DFT results

Task: estimate the PET-MAD-S 1.6 (machine-learned potential) result for In6PAs3Sb2 (P3m1, trigonal).
Answer: elastic constant C44 20.55 GPa, Poisson's ratio (Hill average) 0.304, Vickers hardness (empirical estimate) 3.514 GPa, longitudinal speed of sound in a polycrystal 3.884 km/s, transverse speed of sound in a polycrystal 2.061 km/s and elastic Debye temperature 220.7 K

Q: What does MACE-MPA-0 (machine-learned potential) give for Y2ZnO4 (R3m, rhombohedral)?
A: The elastic constant C44 is 49.20 GPa, the Poisson's ratio (Hill average) is 0.339, the longitudinal speed of sound in a polycrystal is 6.072 km/s, the transverse speed of sound in a polycrystal is 2.996 km/s and the elastic Debye temperature is 407.0 K.

Q: What does PET-OMat-S (machine-learned potential) give for Fe2CoMn (P4/mmm)?
A: The elastic constant C44 is 145.9 GPa, the Poisson's ratio (Hill average) is 0.130, the longitudinal speed of sound in a polycrystal is 5.053 km/s, the transverse speed of sound in a polycrystal is 3.296 km/s and the elastic Debye temperature is 482.7 K.

Task: estimate the PET-OMat-S (machine-learned potential) result for Pt3PdFe3 (R3, rhombohedral).
Answer: elastic constant C44 48.33 GPa, Poisson's ratio (Hill average) 0.351, longitudinal speed of sound in a polycrystal 4.258 km/s, transverse speed of sound in a polycrystal 2.040 km/s and elastic Debye temperature 281.5 K

Task: estimate the MACE-MPA-0 (machine-learned potential) result for Co3Ni4Al4 (P3m1, trigonal).
Answer: elastic constant C44 44.12 GPa, Poisson's ratio (Hill average) 0.347, longitudinal speed of sound in a polycrystal 5.999 km/s, transverse speed of sound in a polycrystal 2.901 km/s and elastic Debye temperature 422.2 K

Task: estimate the PET-OMat-S+D3(BJ) (machine-learned potential) result for YIn5N6 (P-3m1, trigonal).
Answer: elastic constant C44 82.13 GPa, Poisson's ratio (Hill average) 0.253, longitudinal speed of sound in a polycrystal 5.925 km/s, transverse speed of sound in a polycrystal 3.407 km/s and elastic Debye temperature 478.8 K

Q: What does MACE-MPA-0 (machine-learned potential) give for InAlSe3 (R3c)?
A: The elastic constant C44 is 16.83 GPa, the Poisson's ratio (Hill average) is 0.345, the longitudinal speed of sound in a polycrystal is 4.082 km/s, the transverse speed of sound in a polycrystal is 1.986 km/s and the elastic Debye temperature is 232.3 K.

Task: estimate the MACE-MPA-0 (machine-learned potential) result for VW4GeSi9 (I4mm, tetragonal).
Answer: elastic constant C44 159.8 GPa

Q: What does PBEsol give for AgCuPdGe (F-43m, cubic)?
A: The elastic constant C44 is 56.53 GPa and the Poisson's ratio (Hill average) is 0.432.

Q: What does PET-OMat-S (machine-learned potential) give for YSc2AlN4 (I4/mmm)?
A: The elastic constant C44 is 139.4 GPa.

Task: estimate the PBEsol result for Li3Zn (Fm-3m, cubic).
Answer: elastic constant C44 22.04 GPa and Poisson's ratio (Hill average) 0.334

Task: estimate the PET-MAD-S 1.6 (machine-learned potential) result for HfNb3N4 (R-3m, rhombohedral).
Answer: elastic constant C44 163.6 GPa

Q: What does PET-OMat-S (machine-learned potential) give for TiTaAg2 (P4/mmm, tetragonal)?
A: The elastic constant C44 is 75.31 GPa, the Poisson's ratio (Hill average) is 0.349, the longitudinal speed of sound in a polycrystal is 4.131 km/s, the transverse speed of sound in a polycrystal is 1.990 km/s and the elastic Debye temperature is 257.1 K.

Task: estimate the MACE-MPA-0+D3(BJ) (machine-learned potential) result for Mg2TiGeO6 (R3, rhombohedral).
Answer: elastic constant C44 77.02 GPa, Poisson's ratio (Hill average) 0.274, longitudinal speed of sound in a polycrystal 8.068 km/s, transverse speed of sound in a polycrystal 4.502 km/s and elastic Debye temperature 690.1 K

Q: What does PET-OMat-S (machine-learned potential) give for Co2PCl (P3m1)?
A: The elastic constant C44 is 5.44 GPa and the Poisson's ratio (Hill average) is 0.407.

Q: What does EAM (force field) give for NiPd (P-6m2, hexagonal)?
A: The elastic constant C44 is 34.78 GPa, the Poisson's ratio (Hill average) is 0.363, the longitudinal speed of sound in a polycrystal is 4.541 km/s, the transverse speed of sound in a polycrystal is 2.104 km/s and the elastic Debye temperature is 298.0 K.

Task: estimate the PBEsol result for Sc (Fm-3m).
Answer: elastic constant C44 35.32 GPa, Poisson's ratio (Hill average) 0.299, longitudinal speed of sound in a polycrystal 5.258 km/s, transverse speed of sound in a polycrystal 2.815 km/s and elastic Debye temperature 326.4 K
Measurements on Sc (P63/mmc) find a longitudinal speed of sound of 5.57 km/s and a transverse speed of sound of 3.07 km/s (polycrystal, transducer transit time). Measurements on Sc (hcp, α, P63/mmc) find a Poisson's ratio of 0.279 (298 K). Measurements on Sc (α, hcp, P63/mmc) find a Debye temperature of 345.3 K (at 0 K).

Task: estimate the PW91 result for bcc Ba.
Answer: elastic constant C44 10.53 GPa, Poisson's ratio (Hill average) 0.235, longitudinal speed of sound in a polycrystal 2.147 km/s, transverse speed of sound in a polycrystal 1.264 km/s and elastic Debye temperature 105.0 K
In experiments on it, the C44 is 9.5 GPa (300 K, inelastic neutron scattering), the Poisson's ratio is 0.28 (bcc, polycrystal, derived from measured elastic moduli), the longitudinal speed of sound is 2.16 km/s, the transverse speed of sound is 1160 m/s, or 1.16 km/s (W type (bcc)) and the Debye temperature is 110 K (low temperature).

Q: What does PET-OMAD-S (machine-learned potential) give for TiWC (P3m1, trigonal)?
A: The elastic constant C44 is 81.08 GPa, the Poisson's ratio (Hill average) is 0.306, the longitudinal speed of sound in a polycrystal is 5.782 km/s, the transverse speed of sound in a polycrystal is 3.059 km/s and the elastic Debye temperature is 441.2 K.

Q: What does SevenNet-l3i5 (machine-learned potential) give for ordered RuSi0.25Ge0.75 (R3, rhombohedral) (with the lattice vectors of Co4SiGe3)?
A: The elastic constant C44 is 95.46 GPa, the Poisson's ratio (Hill average) is 0.378, the longitudinal speed of sound in a polycrystal is 6.774 km/s, the transverse speed of sound in a polycrystal is 3.003 km/s and the elastic Debye temperature is 439.8 K.

Task: estimate the MACE-MPA-0 (machine-learned potential) result for Fe3Co2Mn (P-3m1).
Answer: elastic constant C44 74.15 GPa, Poisson's ratio (Hill average) 0.281, longitudinal speed of sound in a polycrystal 5.863 km/s, transverse speed of sound in a polycrystal 3.237 km/s and elastic Debye temperature 475.8 K

Q: What does PET-OMat-S+D3(BJ) (machine-learned potential) give for LiYNCl (R3m, rhombohedral)?
A: The elastic constant C44 is 19.98 GPa.

Q: What does PBEsol give for GaYN2 (P-6m2, hexagonal)?
A: The elastic constant C44 is 92.27 GPa.

Q: What does MACE-MPA-0 (machine-learned potential) give for MnFe2Pd (P-6m2, hexagonal)?
A: The elastic constant C44 is 36.46 GPa, the Poisson's ratio (Hill average) is 0.335, the longitudinal speed of sound in a polycrystal is 4.617 km/s, the transverse speed of sound in a polycrystal is 2.299 km/s and the elastic Debye temperature is 331.0 K.